## La3Ni2Ga4 (C2/m)
DFT (r2SCAN) results
elastic constant C11: 131 GPa
elastic constant C12: 58.2 GPa
elastic constant C13: 37.4 GPa
elastic constant C22: 126 GPa
elastic constant C23: 53.3 GPa
elastic constant C33: 107 GPa

## La3Zn2In4 (C2/m)
DFT (r2SCAN) results
elastic constant C44: 41.1 GPa
elastic constant C55: 21.3 GPa
elastic constant C66: 50.9 GPa
elastic constant C15: -5.3 GPa
elastic constant C25: 0.3 GPa
elastic constant C35: -18.0 GPa

## WFe4Ru (F-43m)
DFT (r2SCAN) results
elastic constant C11: 304 GPa
elastic constant C12: 164 GPa
elastic constant C44: 114 GPa

## SrGeIrO6 (P-31c)
DFT (r2SCAN) results
elastic constant C11: 240 GPa
elastic constant C12: 116 GPa
elastic constant C13: 63.4 GPa
elastic constant C33: 124 GPa
elastic constant C44: 44.6 GPa
elastic constant C15: 18.3 GPa

## La3IrBr3 (I4132)
r2SCAN+rVV10 results
elastic constant C11: 38.5 GPa
elastic constant C12: 29.7 GPa
elastic constant C44: 12.3 GPa

## Ti4BBi2 (I4/m)
DFT (r2SCAN) results
elastic constant C11: 159 GPa
elastic constant C12: 38.0 GPa
elastic constant C13: 53.8 GPa
elastic constant C33: 158 GPa
elastic constant C44: 50.7 GPa
elastic constant C66: 49.8 GPa

## Hf3Sb (I-4)
DFT (r2SCAN) results
elastic constant C16: 3.0 GPa

## C24H23BrO3 (P1)
r2SCAN+rVV10 results
elastic constant C24: 2.5 GPa
elastic constant C25: -1.4 GPa
elastic constant C26: -3.7 GPa
elastic constant C34: 0.6 GPa
elastic constant C35: 1.7 GPa
elastic constant C36: 1.1 GPa

## SrLaO2(O2) (Cm)
DFT (r2SCAN) results
elastic constant C11: 127 GPa
elastic constant C12: 76.6 GPa
elastic constant C13: 39.4 GPa
elastic constant C22: 126 GPa
elastic constant C23: 39.0 GPa
elastic constant C33: 86.7 GPa

## Ti6FeNi (I4/mmm)
DFT (r2SCAN) results
elastic constant C11: 201 GPa
elastic constant C12: 104 GPa
elastic constant C13: 91.2 GPa
elastic constant C33: 174 GPa
elastic constant C44: 71.6 GPa
elastic constant C66: 79.6 GPa

## PdN2Se (Cmcm)
r2SCAN+rVV10 results
remark: elastically unstable
elastic constant C44: 1.1 GPa
elastic constant C55: 27.0 GPa
elastic constant C66: -2.9 GPa

## BaBON (P21/c)
DFT (r2SCAN) results
elastic constant C44: 31.7 GPa
elastic constant C55: 31.3 GPa
elastic constant C66: 34.5 GPa
elastic constant C15: -12.1 GPa
elastic constant C25: -10.1 GPa
elastic constant C35: -15.1 GPa

## Zn4B6O13 (I-43m)
DFT (r2SCAN) results
elastic constant C11: 315 GPa
elastic constant C12: 144 GPa
elastic constant C44: 102 GPa
experiment: C11 312.2 GPa (ultrasonic resonance), C12 137.6 GPa (ultrasonic resonance), C44 102.3 GPa (ultrasonic resonance)

## BaMgGeS4 (Fdd2)
r2SCAN+rVV10 results
elastic constant C44: 15.7 GPa
elastic constant C55: 23.3 GPa
elastic constant C66: 16.1 GPa

## Ta2NiSe4S2 (C2/m)
r2SCAN+rVV10 results
elastic constant C46: -3.0 GPa

## Mg2Ag3Zn4 (C2/m)
DFT (r2SCAN) results
elastic constant C44: 43.8 GPa
elastic constant C55: 27.3 GPa
elastic constant C66: 37.3 GPa
elastic constant C15: 24.8 GPa
elastic constant C25: 7.5 GPa
elastic constant C35: -28.6 GPa

## Mn4FeGa (C2/m)
DFT (r2SCAN) results
elastic constant C44: 121 GPa
elastic constant C55: 81.9 GPa
elastic constant C66: 107 GPa
elastic constant C15: -17.3 GPa
elastic constant C25: -7.0 GPa
elastic constant C35: 21.9 GPa

## ordered Mg0.5Hg0.5Se (Cm)
r2SCAN+rVV10 results
elastic constant C11: 71.9 GPa
elastic constant C12: 32.8 GPa
elastic constant C13: 48.4 GPa
elastic constant C22: 80.7 GPa
elastic constant C23: 27.4 GPa
elastic constant C33: 113 GPa

## NbNi12Sb3 (P4/mmm)
DFT (r2SCAN) results
elastic constant C11: 282 GPa
elastic constant C12: 145 GPa
elastic constant C13: 152 GPa
elastic constant C33: 261 GPa
elastic constant C44: 86.6 GPa
elastic constant C66: 95.1 GPa

## Mg3PdAu (Cmcm)
DFT (r2SCAN) results
elastic constant C11: 159 GPa
elastic constant C12: 63.2 GPa
elastic constant C13: 30.2 GPa
elastic constant C22: 77.0 GPa
elastic constant C23: 63.0 GPa
elastic constant C33: 160 GPa

## V2RuN (P63/mmc)
DFT (r2SCAN) results
elastic constant C11: 516 GPa
elastic constant C12: 159 GPa
elastic constant C13: 177 GPa
elastic constant C33: 547 GPa
elastic constant C44: 103 GPa

## Hf2Ni2Sn (P4/mbm)
DFT (r2SCAN) results
elastic constant C11: 245 GPa
elastic constant C12: 107 GPa
elastic constant C13: 118 GPa
elastic constant C33: 214 GPa
elastic constant C44: 90.4 GPa
elastic constant C66: 78.5 GPa

## La2Pd4Zn3 (Cmce)
DFT (r2SCAN) results
elastic constant C44: 32.4 GPa
elastic constant C55: 46.8 GPa
elastic constant C66: 18.6 GPa

## HfVO4F (C2/m)
DFT (r2SCAN) results
elastic constant C46: 10.7 GPa

## orthorhombic strontium cerium oxide
DFT (r2SCAN) results
elastic constant C44: 49.3 GPa
elastic constant C55: 54.4 GPa
elastic constant C66: 57.8 GPa

## Cr2NbV3(PO4)6 (P1)
r2SCAN+U results
elastic constant C11: 198 GPa
elastic constant C12: 112 GPa
elastic constant C13: 96.1 GPa
elastic constant C22: 209 GPa
elastic constant C23: 104 GPa
elastic constant C33: 203 GPa

## Sr3AgAu3 (C2/m)
DFT (r2SCAN) results
elastic constant C11: 65.6 GPa
elastic constant C12: 38.7 GPa
elastic constant C13: 35.9 GPa
elastic constant C22: 66.4 GPa
elastic constant C23: 37.1 GPa
elastic constant C33: 63.5 GPa

## ordered CaRuSn0.5Si0.5 (P4mm)
DFT (r2SCAN) results
elastic constant C11: 152 GPa
elastic constant C12: 50.3 GPa
elastic constant C13: 33.8 GPa
elastic constant C33: 73.6 GPa
elastic constant C44: 27.7 GPa
elastic constant C66: 74.1 GPa

## C10H8Br2CdI2N2 (P21/c)
r2SCAN+rVV10 results
elastic constant C11: 20.2 GPa
elastic constant C12: 7.3 GPa
elastic constant C13: 8.1 GPa
elastic constant C22: 27.1 GPa
elastic constant C23: 15.1 GPa
elastic constant C33: 12.7 GPa

## Nb6VW2 (C2/m)
DFT (r2SCAN) results
elastic constant C11: 278 GPa
elastic constant C12: 152 GPa
elastic constant C13: 171 GPa
elastic constant C22: 292 GPa
elastic constant C23: 156 GPa
elastic constant C33: 266 GPa

## Y3Mg2Au3In (Amm2)
DFT (r2SCAN) results
elastic constant C11: 99.4 GPa
elastic constant C12: 72.9 GPa
elastic constant C13: 70.3 GPa
elastic constant C22: 115 GPa
elastic constant C23: 58.9 GPa
elastic constant C33: 120 GPa

## ordered Hf0.5Zr0.5Se0.5S2.5 (Pm)
r2SCAN+rVV10 results
elastic constant C46: 1.9 GPa